Calculated properties

ZnInSiN₃ (#9), (001) biaxial strain, ε = +2.4% by HSE06@PBE -> computed Eg 2.7 eV
MnV (#221) by DFT-PBE -> atomic volume 12 Å^3/atom [expt.: volume = 12.19 Å³/atom (diffraction)]
Ni₂CoCrB₄ (#6), (001) biaxial strain, ε = -0.75% by DFT-PBE -> atomic volume 8 Å^3/atom
TaW2 (Fmmm) by DFT-r2SCAN -> electronic DOS in a window of about ±0.2 eV centered on the Fermi energy 0.453 states/eV per atom, ⟨vF⟩ 7.469 10⁵ m/s
Y₂Mg₃As₄ (#215), (001) biaxial strain, ε = +1.5% by MACE-MPA-0 (machine-learned potential) -> atomic volume 30 Å^3/atom
Hf₂SrBaO₆ (#123), (001) biaxial strain, ε = +1.5% by DFT-PBE -> computed Eg 3.7 eV
WMoNb₂S₈, nanosheet, biaxial strain ε∥ = +1% by GFN1-xTB (tight binding) -> electronic DOS in a window of about ±0.2 eV centered on the Fermi energy 0.758 states/eV per atom, ΔE vs. the undeformed cell 2.021 meV atom⁻¹, mean normal membrane stress (tension positive) 0.946 N/m
barium manganese arsenide (#139), (110) biaxial strain, ε = +2% by DFT-PBEsol -> atomic volume 21 Å^3/atom
FeBi₂ScO₆ (#146) by PET-OMat-S (machine-learned potential) (remark: not the ground state) -> G_VRH 48.44 GPa, Hill Young's modulus EH 125.6 GPa, elastic stiffness constant C11 205.5 GPa, elastic stiffness constant C12 104.5 GPa, elastic stiffness constant C13 49.84 GPa, elastic stiffness constant C33 141.6 GPa
Sn₂GeSi₃N₈ (#6), (010) biaxial strain, ε = -2% by DFT-PBE -> first-shell N bond distance (max.) 2.064 Å, strain perpendicular to the (010) plane 0.741 %
beta-trisilicon tetranitride, (101̄0) biaxial strain, ε = -2% by HSE06@PBE -> computed Eg 5.9 eV [expt.: unstrained Si3N4 (γ, spinel, Fd-3m): band gap = 5.05 eV]
GaLuO₃ (#194), (0001) biaxial strain, ε = +1% by DFT-PBEsol (remark: without LO-TO splitting) -> top zone-centre optical mode 709 cm^-1
Mo2S3Se (P21/m) by HSE06@PBE -> computed smallest valence-to-conduction band gap at the same k-point 1.847 eV
MoZrHf₂N₄ (#99) by DFT-PBE -> electronic DOS in a window of about ±0.2 eV centered on the Fermi energy 0.477 states/eV per atom
SrGeCO (R3m) by DFT-PBE -> electronic DOS in a window of about ±0.2 eV centered on the Fermi energy 1.312 states/eV per atom, ⟨vF⟩ 1.529 10⁵ m/s
cubic cadmium(II) telluride (#216), uniaxially strained by +3.6% along [001], zero transverse strain by Stillinger-Weber (force field) -> ΔE vs. the undeformed cell 6.006 meV atom⁻¹, longitudinal stress in uniaxial tension (+) or compression (−) 1.529 GPa
zinc(II) sulfide (#180) by rev-vdW-DF2 -> atomic volume 18 Å^3/atom [expt.: ZnS (10-layer polytype, P63mc): volume = 19.76 Å³/atom (diffraction)]
SnNi (#62), uniaxially strained by -2.25% along [001], zero transverse strain by DFT-PBEsol (remark: without LO-TO splitting) -> top zone-centre optical mode 232 cm^-1
SnSiO₄ (#65), at 6 GPa by DFT-r2SCAN -> computed Eg 3.3 eV
C14 Fe₂Ti, +2% biaxial (112̄0) strain at constant perpendicular cell length by EAM (force field) -> ΔE vs. the undeformed cell 13.72 meV atom⁻¹, avg. in-plane stress (+ = tension) 7.943 GPa
MoWO₆, nanosheet, biaxial strain ε∥ = +0.8% by DFT-PBEsol (remark: doubtful) -> valence band maximum below the vacuum level 8.3 eV
W₄S₅Se₃ (#8), 40% unlike-species pairs, Cm ordering by PBE+D3(BJ) -> formation energy per atom -0.8 eV/atom
Sn₅O₆ (#14) by rev-vdW-DF2 -> shortest O–X distance (X in the first shell) 2.089 Å, first-shell O bond distance (max.) 2.152 Å
ReWS₄ (#8), (100) biaxial strain, ε = +3% by DFT (LDA) (remark: doubtful: the average over energy may be far from the value at the Fermi level itself, and can even change the other way) -> electronic DOS in a window of about ±0.2 eV centered on the Fermi energy 0.474 states/eV per atom